Task: estimate the r²SCAN0 result for Ca₁₀Ge₁₆B₆O₅₁ (Pba2, No. 32) (on the r2SCAN structure).
Answer: theoretical Eg^dir 6.15 eV

Task: estimate the DFT (LDA) result for anti-CdCl2-type diyttrium carbide.
Answer: E_form -0.3 eV atom⁻¹

Q: What does HSEsol give for alpha-Sn (Fd-3m)?
A: The isotropic modulus of rigidity is 28.3 GPa, the isotropic modulus of elasticity E is 70.9 GPa, the orientation-averaged Poisson's ratio is 0.252, the elastic stiffness coefficient c11 is 74.5 GPa, the elastic stiffness coefficient c12 is 34.3 GPa and the elastic stiffness coefficient c13 is 34.3 GPa.
As measured, it has a C11 of 69 GPa (inelastic neutron scattering) and a C12 of 29 GPa (diamond). As measured, Sn (I41/amd) has a shear modulus of 20 GPa. As measured, Sn (beta (white tin), I41/amd) has a Poisson's ratio of 0.33. As measured, Sn (β, I41/amd) has a Young's modulus of 54 GPa.

Task: estimate the DFT (LDA) result for YIG (Ia3̄d, No. 230).
Answer: isotropic modulus of rigidity 71.9 GPa, isotropic modulus of elasticity E 189 GPa, orientation-averaged Poisson's ratio 0.317, elastic stiffness coefficient c11 270 GPa, elastic stiffness coefficient c12 123 GPa and elastic stiffness coefficient c13 123 GPa
As measured, Y3Fe5O12 (Ia-3d) has a shear modulus of 78.33 GPa (garnet, 293 K, Hill average of single-crystal elastic constants, ultrasonic pulse), a Young's modulus of 200.6 GPa (garnet, 298 K, Hill average of single-crystal stiffnesses), a Poisson's ratio of 0.29, a C11 of 269 GPa (single crystal) and a C12 of 110.6 GPa (298 K, ultrasonic velocities).

Task: estimate the LAK result for CaPtO3 (Cmcm).
Answer: bulk modulus K 161 GPa

Task: estimate the hybrid DFT (HSE06) result for B2 ScPt.
Answer: atomic volume 18 A^3/atom
Experimentally, it has a volume of 17.48 Å³/atom (diffraction).

Task: estimate the HSE06+D3 result for B2 RhGa (Pm-3m).
Answer: E_form -1.0 eV atom⁻¹
Experimentally, it has a formation enthalpy of -146.4 kJ/mol (powder, high-temperature direct synthesis calorimetry).

Task: estimate the DFT (r2SCAN) result for Mn₂ZnAs₂ (P3̄m1, No. 164).
Answer: cohesion energy 3.04 eV atom⁻¹

Task: estimate the BEEF-vdW result for defect chalcopyrite zinc indium telluride.
Answer: E_form -0.4 eV atom⁻¹

Task: estimate the PBE0 result for rock-salt lithium iodide.
Answer: atomic volume 27 A^3/atom
In the lab, it shows a volume of 27.00 Å³/atom (diffraction).

Task: estimate the optB88-vdW result for Pd (Fm-3m).
Answer: magnetic moment per atom 0.2 μB per atom

Task: estimate the HISS result for gamma-CuI (F-43m) (on the r2SCAN+rVV10 structure).
Answer: theoretical band gap 3.2 eV
As measured, it has a band gap of 3.1 eV (γ, direct).

Task: estimate the HSE06+D3 result for hexagonal tungsten carbide (P6̄m2, No. 187).
Answer: unit cell dimension a 2.874 Å and cell parameter along the c axis 2.808 Å
In experiments on it, a = 2.906, c = 2.837 Å (WC type).

Task: estimate the hybrid DFT (HSE06) result for hexagonal sodium antimonide (P6₃/mmc, No. 194).
Answer: E_form -0.5 eV atom⁻¹
In experiments on it, the formation enthalpy is -227 kJ/mol (hexagonal, 298 K).

Task: estimate the DFT (r2SCAN) result for CsCl-type ScAl.
Answer: unit cell dimension a 3.372 Å
In experiments on it, a = 3.45 Å (CsCl type, 298 K).

Q: What does HSE06+D3 give for euclase (BeAlSiO₄(OH))?
A: The unit cell dimension a is 4.601 Å, the b lattice parameter is 14.216 Å, the cell parameter along the c axis is 4.749 Å and the unit cell parameter beta is 100.18 deg.
Experiment gives it c = 4.633 Å (euclase, monoclinic, single crystal, 300 K, P21/a setting, single-crystal XRD, on the paper's own axes).